Calculated properties

DFT (PBEsol) run on NiPd3Ge2Si2 [No. 6], -1% equibiaxial strain in (001) finished: density of states within about 0.2 eV of the Fermi level = 0.279 states/eV per atom, energy relative to the unstrained cell = 2.141 meV/atom, mean in-plane stress, positive in tension = -2.257 GPa
HSE06@PBE run on Si2GeN4 [No. 1] finished: theoretical band gap = 5.2 eV
DFT-LDA run on ordered PbGe0.75Sn0.25 [No. 25] finished: volume = 32 Å³ per atom
DFT (r2SCAN) run on Ga2AlInO6 [No. 8] (remark: doubtful) finished: hole mass (harmonic mean over directions) = 1.521 m_e
DFT (PBE) run on GaIn7P4As4 [No. 25] finished: lattice constant a = 8.501 Å, lattice constant b = 8.527 Å, lattice constant c = 6.016 Å, density = 4.939 g/cm³, mean distance to the nearest neighbour = 2.559 Å, shortest distance from As to its first shell of neighbours = 2.510 Å
MACE-MPA-0 (machine-learned potential) run on Zn2HgMgO4 [No. 6] finished: shear modulus (Hill average) = 29.67 GPa, Young's modulus (Hill average) = 81.11 GPa, Poisson's ratio (Hill average) = 0.367, longitudinal speed of sound in a polycrystal = 4.715 km/s, transverse speed of sound in a polycrystal = 2.160 km/s, elastic Debye temperature = 302.9 K
PET-MAD-S 1.6 (machine-learned potential) run on Ge2SnSe2Te [No. 44] finished: energy of formation = -0.2 eV per atom
hybrid DFT (HSE06) run on Al4FeHgSe8 [No. 216] finished: largest spin moment on one atom = 3.526 μB
rev-vdW-DF2 run on Ge2Al2S5 [P-3m1] (remark: doubtful) finished: density of states within about 0.2 eV of the Fermi level = 0.033 states/eV per atom
PET-OMAD-S+D3(BJ) (machine-learned potential) run on ZnMg6O7 [No. 166], uniaxially strained by +0.8% along [0001] finished: volume = 9 Å³ per atom
DFT (PBEsol) run on NiAl2 [No. 225] finished: volume = 15 Å³ per atom
DFT (PBEsol) run on ZnCdMgTe3 [No. 156], +0.5% equibiaxial strain in (0001) finished: mean electron mass = 0.09 electron masses
hybrid DFT (HSE06) run on ScBaGeH [No. 156], using the BaAlGeH cell parameters finished: theoretical smallest direct gap = 1.874 eV
PBE+U run on Cd3Cr2Si4O14 [C2] finished: lattice constant a = 13.50 Å, lattice constant b = 9.261 Å, lattice constant c = 4.387 Å, β of the conventional cell = 91.30 °
PET-MAD-S 1.6 (machine-learned potential) run on SnSi2 [I-4m2], -0.8% biaxial strain in the (110) plane finished: volume = 25 Å³ per atom
DFT-LDA run on CdMnTe2 [R3m], -2.25% uniaxial strain along [11-20] (remark: not the ground state) finished: net moment = 1.2 μB per atom
DFT (PBE) run on PtZrS2Se2, isolated sheet, +1.5% in-plane uniaxial strain perpendicular to the shortest lattice vector finished: theoretical band gap = 0.6 eV
DFT-LDA run on GaLiK4F8 [No. 12] (remark: doubtful: it includes the strain energy of another functional's geometry) finished: energy of formation = -3.0 eV per atom
DFT (PBEsol) run on Ti3SeS2 [Cm], +1.6% uniaxial strain along [100] finished: volume = 15 Å³ per atom
DFT (r2SCAN) run on Nb2Ta3TiC3 [No. 8], -1% equibiaxial strain in (001) finished: lattice constant a = 11.00 Å, lattice constant b = 3.093 Å, lattice constant c = 7.460 Å, density = 11.02 g/cm³, mean distance to the nearest neighbour = 2.166 Å, shortest distance from Ta to its first shell of neighbours = 2.156 Å
DFT-LDA run on ordered Sc0.5Al0.5N [No. 123] finished: volume = 10 Å³ per atom
PBEsol0 run on MoAsBr [R3m], at 0.5 GPa finished: theoretical band gap = 1.6 eV
DFT (PBE) run on Pb2SrBaO6 [No. 123] finished: energy of formation = -1.6 eV per atom
PBE0 run on rhombohedral AlLaO3, uniaxially strained by +1.5% along [11-20] finished: theoretical smallest direct gap = 5.992 eV [lab value: unstrained AlLaO3 (perovskite, R-3c): band gap = 5.6 eV]
DFT (PBEsol) run on gamma-Ge3N4, -1.5% equibiaxial strain in (001) finished: volume = 10 Å³ per atom
DFT (PBEsol) run on Fe2Sr2OS2F2 [No. 139] finished: lattice constant a = 3.925 Å, lattice constant c = 17.86 Å, density = 4.890 g/cm³, mean distance to the nearest neighbour = 2.305 Å [lab value: a = 4.036, c = 17.991 Å (tetragonal layered oxychalcogenide, 300 K, neutron powder diffraction)]
PET-OMAD-S (machine-learned potential) run on Na2SiMoO6 [No. 148] finished: bulk modulus = 183 GPa
r2SCAN+D4 run on AlInSe3 [No. 8] finished: mean electron mass = 0.36 electron masses
RPBE run on VSe [No. 63] finished: net moment = 0.0 μB per atom
DFT (r2SCAN) run on PtIr [No. 166], +3% equibiaxial strain in (10-10) finished: density of states within about 0.2 eV of the Fermi level = 1.365 states/eV per atom, mean Fermi velocity = 4.644 10⁵ m/s, energy relative to the unstrained cell = 38.31 meV/atom, mean in-plane stress, positive in tension = 13.08 GPa
DFT-LDA run on Zn5S3SeTe [No. 160] (remark: without LO-TO splitting) finished: top optical phonon = 347 cm⁻¹
DFT (PBEsol) run on Sn2ZrPb3O9 [No. 38] finished: hole mass (harmonic mean over directions) = 0.987 m_e